First-principles data

HSE12 run on Ge2SnSiO8 (Pmmm) finished: calculated min. direct gap = 4.128 eV
HSE06 run on ordered Mg0.2Zn0.8O (Immm, No. 71), biaxial ε∥ = +1%, (001) plane finished: calculated min. direct gap = 3.002 eV; vs lab value: Mg0.2Zn0.8O (alloy, Fm-3m): smallest direct gap = 4.73 eV (film, abstract says band gap)
HSEsol run on HfTi7O16 (P1), +2% uniaxial strain along [001], other dimensions held finished: calculated min. direct gap = 3.867 eV
GW (G0W0 from r²SCAN) run on CsNbI5Cl (P1, No. 1), constrained to the RbNbI5Cl lattice finished: calculated min. direct gap = 1.691 eV
N12-SX run on MgCePd2P2 (P-3m1, No. 164) finished: calculated min. direct gap = 0.665 eV
LDA run on C2N2Te2 (P212121, No. 19), at a pressure of 2 GPa finished: calculated min. direct gap = 1.962 eV
WC run on lead metavanadate (PbV2O6) (P-31m, No. 162) finished: calculated min. direct gap = 0.707 eV; vs lab value: PbV2O6 (Pnma): band gap = 2.6 eV
CAM-B3LYP run on YIn2AlN4 (I4/mmm, No. 139) finished: calculated min. direct gap = 4.523 eV
r²SCAN+D3(BJ) run on YLuCl2Br4 (C2, No. 5), +1.5% (001) biaxial strain, out-of-plane dimension fixed finished: calculated min. direct gap = 4.519 eV
HISS run on CdMg4Se3Te2 (Cm, No. 8) finished: calculated min. direct gap = 2.888 eV, harmonic average of the effective mass of holes over crystal directions = 0.557 mₑ
HSE06 run on orthorhombic AgCNS, [001] axis strained uniaxially by -2% finished: calculated min. direct gap = 3.582 eV
GW (G0W0 from r²SCAN) run on C4H3F2N (Pbca, No. 61), at a pressure of 3 GPa finished: calculated min. direct gap = 5.804 eV
HSE06 run on NaIn3P2Te2 (P-4m2, No. 115), constrained to the AgIn3P2Te2 lattice finished: calculated min. direct gap = 1.678 eV
PBEsol+D3(BJ) run on CH4N2Se (P4/nmm, No. 129), at a pressure of 0.5 GPa finished: calculated min. direct gap = 3.693 eV
MVS run on ZrSnPtS6 (P3m1, No. 156), biaxial ε∥ = -0.5%, (0001) plane finished: calculated min. direct gap = 1.777 eV
HSE06 run on scheelite-type yttrium orthovanadate (I41/a, No. 88), at a pressure of 1.5 GPa finished: calculated min. direct gap = 4.495 eV; vs lab value: YVO4 (I41/amd) at ambient pressure: band gap = 3.7 eV (phosphor host, Eu activated)